Simulation summary

Compound & Symmetry & Theory & Volume [Å3/atom] & measured \\
\hline
ScKS2 & R-3m & r2SCAN+rVV10 & 22.7 & volume = 22.76 Å³/atom (292 K, diffraction) \\
Zn4Pt2Y & I4/mmm & r²SCAN & 16.0 & - \\
MnFe2Co3 & P-3m1 & r²SCAN & 11.5 & - \\
SnAlCuS4 & Imma & r2SCAN+rVV10 & 18.8 & - \\
NbFe3Sr3Si2O14 & P321 & r2SCAN+U & 13.4 & - \\
Zr2HfUC4 & R3m & r²SCAN & 13.6 & - \\
minrecordite (CaZnC2O6) & - & r²SCAN & 10.7 & - \\
Ca3Sn2N2 & I4/mmm & HSE06 & 20.0 & - \\
strontium gallium tantalate (Sr2GaTaO6) & I4/m & r²SCAN & 12.3 & volume = 12.27 Å³/atom (298 K, diffraction) \\
CuNi2Ca2 & Immm & r2SCAN+rVV10 & 18.0 & - \\
cubic perovskite strontium cobaltite & - & r²SCAN & 11.0 & volume = 11.23 Å³/atom (diffraction) \\
Zr4YO9 & P1 & r²SCAN & 12.3 & - \\
Sn2Mg5Ba & Immm & r²SCAN & 27.4 & - \\
CuAl3As2Se2 & P-4m2 & r²SCAN & 22.2 & - \\
TiCa6O8 & Fm-3m & HSE06 & 13.9 & - \\
Zr2(PO4)2(SeO4) & Pc & r2SCAN+rVV10 & 14.6 & - \\
Ti3ScN4 & R-3m & r²SCAN & 9.9 & - \\
Li3Co2GaO6 & C2/m & r2SCAN+U & 8.2 & - \\
ruthenium diboride (RuB2) & Pnma & r2SCAN+rVV10 & 8.7 & RuB2 (Pmmn): volume = 8.97 Å³/atom (diffraction) \\
CoNa3O3 & P-1 & r²SCAN & 13.5 & volume = 13.78 Å³/atom (diffraction) \\
Mn12Dy2P7 & P-6 & r²SCAN & 14.1 & - \\
CdCuSrF7 & P2_1/c & r2SCAN+U & 12.8 & - \\
GaIn2Ag3Se6 & C2 & HSE06 & 27.2 & - \\
Ga2BiS4 & P4/nnc & r2SCANh & 24.9 & - \\
Ta2Zn3O8 & C2/c & r²SCAN & 12.2 & volume = 12.26 Å³/atom (diffraction) \\
MgSr3Si8 & R32 & r²SCAN & 22.4 & - \\
In8CoTm2 & P4/mmm & r²SCAN & 22.4 & - \\
AuGd & Cmcm & r²SCAN & 24.5 & AuGd (Pm-3m): volume = 23.19 Å³/atom (diffraction) \\
gadolinium molybdate (Gd2Mo3O12) & P-42_1m & r²SCAN & 17.4 & Gd2Mo3O12 (C2/c): volume = 13.74 Å³/atom (300 K, diffraction) \\
Al2Cu2Te3S & C2 & HSE06 & 25.1 & - \\
Mg2Si2Sb3P & C2 & r²SCAN & 27.5 & - \\
SnHgCa & P6_3mc & r2SCAN+rVV10 & 25.8 & - \\